DFT results

HISS+SOC gives tetragonal Al4NiPtRu2 (space group P4mm, tetragonal) a volume of 13.0 Å³/atom.
Stillinger-Weber (force field) gives Cd3Zn2Te5 (space group I-4m2) a volume of 31.6 Å³/atom.
DFT-PBEsol predicts that monoclinic MnZnY2O6 (space group C2/m, monoclinic) (spins alternating (010) planes) has a volume of 10.9 Å³/atom.
DFT-PBEsol gives Au2AgCu2In (space group P-6m2) a volume of 15.8 Å³/atom.
MS0 predicts that rhombohedral AgI3 (space group R-3m, rhombohedral) (at 4.5 GPa) has a volume of 33.6 Å³/atom.
r2SCAN+D3(BJ) predicts that trigonal Hf4Se7Te (space group P3m1, trigonal) has a volume of 25.9 Å³/atom.
DFT-PBEsol predicts that tetragonal PtRh2Sc3 (space group P4/mmm, tetragonal) (remark: doubtful: the k-mesh, or the interpolation on it, may be too coarse) has a volume of 16.6 Å³/atom.
PET-OMAD-S (machine-learned potential) gives orthorhombic ZnLi2GeSe4 (space group Pmn2_1, orthorhombic) a volume of 22.9 Å³/atom. Experiment gives ZnLi2GeSe4 (Pc) a volume of 23.15 Å³/atom (296 K, diffraction).
optPBE-vdW predicts that Pu2O2S (space group P-3m1) (+2.4% uniaxial strain along [0001]) has a volume of 17.6 Å³/atom. As measured, unstrained Pu2O2S (P-3m1) has a volume of 18.13 Å³/atom (diffraction).
DFT (LDA) gives D03 Mn3Si (-0.5% uniaxial strain along [111]) a volume of 10.4 Å³/atom. As measured, unstrained Mn3Si (Fm-3m) has a volume of 11.71 Å³/atom (diffraction).
SevenNet-0 (machine-learned potential) gives Ti3Ge2SiN8 (space group R3m) a volume of 10.3 Å³/atom.
rev-vdW-DF2 gives In3GaTeSe3 (space group R3m) a volume of 30.0 Å³/atom.
DFT (r2SCAN) gives tetragonal Bi2Cd2RbCs (space group P4mm, tetragonal) a volume of 38.1 Å³/atom.
r2SCAN+D3(BJ) gives tetragonal BaSb2Nb2O9 (space group I4/mmm, tetragonal) a volume of 13.0 Å³/atom.
DFT (r2SCAN) predicts that Ti3Rh6SnPb2 (space group Immm) has a volume of 15.9 Å³/atom.
DFT-PBEsol predicts that tetragonal Co2FeGe (space group P4/mmm, tetragonal) (-1.6% biaxial strain in the (001) plane) has a volume of 11.2 Å³/atom.